As2LuNaO6 (R3) by GAM => direction-averaged optical dielectric constant 5.072, static refractive index n(0) averaged over directions 2.252
F6PbTi (Fm-3m), under uniaxial strain of +1.5% in the [001] direction by DFT (PBEsol) => direction-averaged optical dielectric constant 2.506, static refractive index n(0) averaged over directions 1.583, extraordinary minus ordinary refractive index -0.002
HfO8PbZr2 (I-42m) by AK13 => direction-averaged optical dielectric constant 5.364, static refractive index n(0) averaged over directions 2.316, extraordinary minus ordinary refractive index -0.160
ZnTe (F-43m), +1.5% shear strain between [001] and [110] by HLE16 => direction-averaged optical dielectric constant 6.375, static refractive index n(0) averaged over directions 2.525; vs experimental value: unstrained ZnTe (F-43m): electronic permittivity = 7.28; unstrained ZnTe (cubic, F-43m): refractive index = 2.99 (at 633 nm)
Li2SnGeSe2S2 (Fmm2) by EV93 => direction-averaged optical dielectric constant 7.091, static refractive index n(0) averaged over directions 2.663
AgCl6Na2Sc (R-3) by DFT (PBEsol) => direction-averaged optical dielectric constant 3.505, static refractive index n(0) averaged over directions 1.872, extraordinary minus ordinary refractive index 0.031
Au3Bi2KRb2 (R-3m), pressurized to 2 GPa by DFT (PBEsol) (remark: doubtful) => direction-averaged optical dielectric constant 13.86, static refractive index n(0) averaged over directions 3.723
As2BrClSr4 (P2/m) by DFT (PBEsol) (remark: doubtful) => direction-averaged optical dielectric constant 6.017, static refractive index n(0) averaged over directions 2.453
Ag3NbS2SeTe (Cm), (001) plane strained biaxially by -1% by r²SCAN+D3(BJ)-ATM => direction-averaged optical dielectric constant 5.524, static refractive index n(0) averaged over directions 2.350
BaCdSe4Ti (P4/nbm), lattice fixed to that of BaZnTiSe4 by DFT (PBEsol) => direction-averaged optical dielectric constant 6.864, static refractive index n(0) averaged over directions 2.620, extraordinary minus ordinary refractive index -0.070
Cu3LiSSe (P3m1) by DFT (PBEsol) (remark: doubtful) => direction-averaged optical dielectric constant 8.986, static refractive index n(0) averaged over directions 2.998
CsAsO3 (Pmmn) by DFT (r2SCAN) => direction-averaged optical dielectric constant 2.772, static refractive index n(0) averaged over directions 1.665
pyrite-type GeN2 (Pa-3), pressurized to 5 GPa by AM05 => direction-averaged optical dielectric constant 7.004, static refractive index n(0) averaged over directions 2.647, extraordinary minus ordinary refractive index 0.000
BaGeO3 (R-3), (11-20) plane strained biaxially by -0.5% by r²SCAN+D3(BJ) => direction-averaged optical dielectric constant 3.856, static refractive index n(0) averaged over directions 1.964; vs experimental value: unstrained BaGeO3 (hexagonal): refractive index = 1.678 (at 589 nm, least principal value)
Be4OS3 (P-43m) by DFT (r2SCAN) => direction-averaged optical dielectric constant 4.793, static refractive index n(0) averaged over directions 2.189, extraordinary minus ordinary refractive index 0.000
BiF6K3 (R3) by DFT (r2SCAN) => direction-averaged optical dielectric constant 2.111, static refractive index n(0) averaged over directions 1.453, extraordinary minus ordinary refractive index -0.017